{"formula": "KHS", "sg": "P21/m", "xc": "HSE06", "calculated Eg [eV]": 4.37}
{"formula": "Sn3As2Se3S3", "sg": "P1", "xc": "r2SCAN", "enthalpy of formation [eV/atom]": -0.25}
{"formula": "InCu2AgS4", "sg": "I-42m", "xc": "PET-OMat-S (machine-learned potential)", "frequency of the lowest Γ-point optical mode (negative values denote imaginary frequencies) [cm-1]": 65.29}
{"formula": "MoN2 (molybdenum dinitride)", "sg": "P-6m2", "case": "(0001) plane strained biaxially by -2%", "xc": "r2SCAN", "mean atomic volume [Å³/atom]": 9.2}
{"formula": "Mn3MgSeTe3", "sg": "C2", "xc": "AM05", "mean atomic volume [Å³/atom]": 29.0}
{"formula": "Ba2Te2SeS", "sg": "P1", "case": "(001) plane strained biaxially by -2.4%", "xc": "r2SCAN", "average of the two in-plane principal stresses (tension taken as positive) [GPa]": -1.340}
{"formula": "Th2N2Se", "sg": "P-3m1", "case": "+1% uniaxial strain parallel to [1-100]", "xc": "PBEsol", "frequency of the lowest Γ-point optical mode (negative values denote imaginary frequencies) [cm-1]": 99.16, "average high-frequency dielectric constant": 8.327, "n_avg (long-wavelength limit, mean over directions)": 2.886}
{"formula": "Ba4PtP", "sg": "P2/m", "case": "-0.5% biaxial strain in the (010) plane", "xc": "r2SCAN", "frequency of the lowest Γ-point optical mode (negative values denote imaginary frequencies) [cm-1]": 46.53}
{"formula": "Pb2Ru", "sg": "I4/mcm", "case": "3 GPa", "xc": "OFR2", "density of electronic states g(E) within roughly 0.2 eV on either side of the Fermi level [states/eV per atom]": 0.824}
{"formula": "WNb3O8", "sg": "Pm-3m", "case": "+0.8% uniaxial strain parallel to [111]", "xc": "vdW-DF-cx", "mean atomic volume [Å³/atom]": 10.3}
{"formula": "zinc-blende ZnSe", "sg": "F-43m", "xc": "sX-LDA", "calculated Eg (direct) [eV]": 2.305, "experiment": "band gap 2.8 eV (cubic)"}
{"formula": "Mn2SrAs2", "sg": "P-3m1", "xc": "PET-OMat-S (machine-learned potential)", "remark": "not the ground state", "mean atomic volume [Å³/atom]": 21.2}
{"formula": "NaLiScMnSe4", "sg": "P2/m", "xc": "r2SCAN+rVV10", "remark": "doubtful: it includes the strain energy of another functional's geometry", "enthalpy of formation [eV/atom]": -1.40}
{"formula": "BiTlNa2I4Br2", "sg": "P1", "xc": "PBEsol+D3(BJ)", "remark": "doubtful: it includes the strain energy of another functional's geometry", "enthalpy of formation [eV/atom]": -1.15}
{"formula": "MgSnN2", "sg": "Cm", "case": "on the lattice of MgGeN2", "xc": "r2SCAN0", "calculated Eg (direct) [eV]": 3.301, "experiment": "unstrained MgSnN2 (alloy, Fm-3m): band gap 2.3 eV"}
{"formula": "InScN2", "sg": "C2/m", "xc": "PBEsol", "a-axis length [Å]": 10.69, "lattice constant b [Å]": 3.233, "c [Å]": 5.567, "calculated density [g/cm³]": 6.566, "mean nearest-neighbor separation [Å]": 2.252, "interaxial angle β in the conventional cell [degrees]": 99.21}
{"formula": "SbSO", "sg": "I4/mmm", "case": "+2% uniaxial strain parallel to [110]", "xc": "r2SCAN", "remark": "without LO-TO splitting", "highest-frequency Γ mode without LO–TO splitting [cm-1]": 521}
{"formula": "In3Pd2Ni", "sg": "P-3m1", "xc": "SevenNet-0 (machine-learned potential)", "remark": "without LO-TO splitting", "highest-frequency Γ mode without LO–TO splitting [cm-1]": 150}
{"formula": "BaNiO3 (barium nickelate)", "sg": "P63mc", "case": "+2.4% uniaxial strain parallel to [1-100]", "xc": "PBEsol", "mean atomic volume [Å³/atom]": 13.1, "experiment": "unstrained BaNiO3 (P63mc): volume 13.20 Å³/atom (diffraction)"}
{"formula": "Zn2Co2N", "sg": "P4/mmm", "xc": "PBEsol+SOC", "magnetization M [μB/atom]": 0.25}
{"formula": "3R-tungsten diselenide", "sg": "R3m", "xc": "rev-vdW-DF2", "mean atomic volume [Å³/atom]": 20.7, "experiment": "WSe2 (P63/mmc): volume 20.26 Å³/atom (diffraction)"}
{"formula": "ScO2 (scandium dioxide)", "sg": "P-1", "case": "+3% uniaxial strain parallel to [001]", "xc": "r2SCAN", "mean atomic volume [Å³/atom]": 11.1}
{"formula": "In3BSbAs3", "sg": "Amm2", "xc": "HSE06", "enthalpy of formation [eV/atom]": -0.07}
{"formula": "In4PtIrSr2", "sg": "Amm2", "xc": "PBEsol", "frequency of the lowest Γ-point optical mode (negative values denote imaginary frequencies) [cm-1]": 69.33}